Computed values

CdZnSe₂ (space group P4̄m2), light: sun, lifetime: 1, gap: HSE06, bands: semilocal by HSE06, with r2SCAN's spin-orbit correction -> calculated band gap in the cell 1.77 eV [measured: CdZnSe2 (alloy, F-43m): band gap 2.1 eV (experimental value quoted from Adachi's 2009 compilation)]
CO₂ (space group R3̄c) by r2SCAN+rVV10 -> density 1.81 g/cm³, energy above competing phases 10 meV/atom, cohesive energy 5.84 eV/atom [measured: CO2 (solid, Pa-3): density 1.562 g/cm³ (194.65 K, dry ice)]
Zr₂ON₂ (space group C2/m), Sᵢ by r2SCAN, against HSE06's band edges -> defect's donor level, below the conduction-band bottom 0.80 eV, defect's acceptor level, above the valence-band top 2.09 eV, defect's deepest level, from the nearer band edge 1.38 eV
MgZr₂N₃ (space group Pnma), Fᵢ by r2SCAN -> binding energy of one added F atom 0.94 eV, volume that one added F atom takes up 11.2 Å³, change of the cell's net moment with one F atom added 0.00 μB
pyrite-type CdSe₂ by QSGW with the vertex -> band gap by QSGW with the vertex 1.74 eV, least direct gap by QSGW with the vertex 1.98 eV
HfTiN2 (space group P4/mmm) by r2SCAN+rVV10 -> formation energy -2.0 eV per atom
Ra₃Se₂O₉ (space group P6₃/mmc) by r2SCAN -> density 7.68 g/cm³, energy above competing phases 113 meV/atom, cohesive energy 4.31 eV/atom
RhNbO₄(100) (space group I4₁md) by r2SCAN -> surface energy 1.1 J/m²
Cu₂In₂Se₃S (space group C2) by HSE06 -> complexity factor of the holes in HSE06 1.2, hole mass in HSE06, in the lightest direction 0.70 mₑ, hole mass in HSE06, in the heaviest direction 0.92 mₑ, least vertical distance from the holes' band to the next, near its edge, in HSE06 0.02 eV, assured complexity factor of the holes in HSE06 1.2, assured density-of-states mass of the holes in HSE06 0.90 mₑ
InAlN₂ (space group Pmc2₁), Cd_Al by the study of a defect (r2SCAN, against HSE06's band edges) -> defect's formation energy in mid-gap, under the growth that favours it 2.51 eV
Nb₂Mn₃Al (space group P6₃/mmc), non-spin-polarized by r2SCAN -> formation energy 0.0 eV per atom
AlGeSe (space group R-3m) by r2SCAN -> volume 25 Å³ per atom
MoGe2 (space group Pnma), (102) surface by r2SCAN -> adsorption energy of whole H2O in r2SCAN -0.37 eV
Ba₃Lu₄O₉ (space group R3) by r2SCAN -> density 8.00 g/cm³, energy above competing phases -8 meV/atom, cohesive energy 6.51 eV/atom
Sc₈ZnIn₂₃ (space group P4/mmm), Zn in dilute solid solution by r2SCAN -> heat of solution of the dopant -0.10 eV, heat of solution of the dopant at saturation 0.06 eV, change of volume by one atom of the dopant -10.9 Å³, binding energy of the dopant with a vacancy -0.03 eV
Nb₃W(110) (space group Fm3̄m) by r2SCAN -> adsorption energy of H2O by r2SCAN -0.69 eV, adsorption energy of NH3 by r2SCAN -0.90 eV, adsorption energy of H2O less that of NH3 by r2SCAN 0.211 eV